DFT results

Q: What does r2SCAN give for Al<sub>2</sub>Ru<sub>2</sub>Sc (#139)?
A: The shear modulus is 82 GPa and the Young's modulus is 211 GPa.

Task: estimate the r2SCAN result for Zr<sub>3</sub>Rh<sub>4</sub>Te<sub>4</sub> (#215).
Answer: shear modulus 46 GPa and Young's modulus 122 GPa

Task: estimate the r2SCAN+rVV10 result for COS (R3m).
Answer: shear modulus 5 GPa and Young's modulus 12 GPa

Task: estimate the r2SCAN result for AlBeMgCuS<sub>4</sub> (#14).
Answer: shear modulus 29 GPa and Young's modulus 76 GPa

Q: What does r2SCAN give for Al<sub>5</sub>Dy<sub>3</sub>O<sub>12</sub> (#230)?
A: The shear modulus is 115 GPa and the Young's modulus is 287 GPa.

Task: estimate the PBEsol result for Ti<sub>8</sub>C<sub>2</sub>N<sub>5</sub> (#71).
Answer: shear modulus 176 GPa and Young's modulus 431 GPa

Q: What does r2SCAN give for Re<sub>3</sub>Ta<sub>3</sub>O (#227)?
A: The shear modulus is 83 GPa and the Young's modulus is 228 GPa.

Task: estimate the r2SCAN result for Ti<sub>2</sub>HfScN<sub>4</sub> (#12).
Answer: shear modulus 187 GPa and Young's modulus 453 GPa

Q: What does r2SCAN give for Sn<sub>4</sub>RhSm<sub>4</sub> (#62)?
A: The shear modulus is 37 GPa and the Young's modulus is 95 GPa.

Q: What does r2SCAN+rVV10 give for V<sub>3</sub>In<sub>2</sub>Cl<sub>8</sub> (#186)?
A: The shear modulus is 8 GPa and the Young's modulus is 21 GPa.

Task: estimate the r2SCAN result for Mo<sub>2</sub>C (#58).
Answer: shear modulus 159 GPa and Young's modulus 406 GPa
In experiments on Mo2C (Pbcn), the shear modulus is 139 GPa (ultrasonic pulse-echo). In experiments on Mo2C (phase not stated), the Young's modulus is 534 GPa.

Task: estimate the r2SCAN+U result for Mg<sub>4</sub>CuO<sub>5</sub> (#12).
Answer: shear modulus 112 GPa and Young's modulus 271 GPa

Task: estimate the r2SCAN result for Ti<sub>2</sub>RhGaLi<sub>2</sub>O<sub>8</sub> (#96).
Answer: shear modulus 60 GPa and Young's modulus 157 GPa

Task: estimate the r2SCAN result for Ru<sub>15</sub>Ti<sub>9</sub>Ge<sub>8</sub> (#38).
Answer: shear modulus 119 GPa and Young's modulus 306 GPa

Task: estimate the r2SCAN result for CdBe<sub>4</sub>Po<sub>4</sub>Te (#82).
Answer: shear modulus 28 GPa and Young's modulus 71 GPa

Task: estimate the r2SCAN result for Al<sub>7</sub>Cu<sub>16</sub>Nd<sub>6</sub> (#225).
Answer: shear modulus 44 GPa and Young's modulus 114 GPa